compound	symmetry	case	functional	remark	electron effective mass m* [m0]	lab value
ordered W0.5Mo0.5O3	P21	uniaxial [010] strain of -0.75%	PBE	doubtful	0.56	-
ordered Ge0.75Si0.25O2	C2/m	-	optB88-vdW	-	0.29	-
BeZn3Se4	R3m	-	r²SCAN	-	0.15	-
Hf2ZrTiO8	C222	-	PBEsol	-	0.85	-
Cd6S5Se	P3m1	-	PW91	-	0.11	-
cubic ZrO2	-	-	PW91	-	0.81	-
CsAuBr2Cl	Cm	-	PBEsol	doubtful: the gap is so narrow that the bands may be inverted	0.11	-
ordered AlSe0.75S0.25	P3m1	-	PBEsol+D3	-	0.76	-
defect chalcopyrite CdGa2Se4	-	-	revTPSS	-	0.15	electron mass 0.14 m_e (single crystal, 13 K, analysis of measured exciton spectra)
ordered ZnIn0.5Ga1.5O4	R-3m	using the Zn2InAl3O8 cell parameters	PBEsol	-	0.25	-
In3AlO6	R3	-	PBEsol	-	0.20	-
BiCl3	-	sheet, +1.6% in-plane uniaxial strain perpendicular to the shortest lattice vector, other dimensions fixed	PBE	-	0.83	-
TaNbO5	Pm	+3% biaxial strain in the (001) plane	PBEsol	doubtful	0.43	-
Ba3SrTa2O9	P-3m1	-0.8% equibiaxial strain in (11-20)	r²SCAN	-	0.71	-
AlTaO4	P-4m2	-	PBEsol	doubtful	0.80	-
BaMgHfTiO6	F-43m	-	PBE	-	0.35	-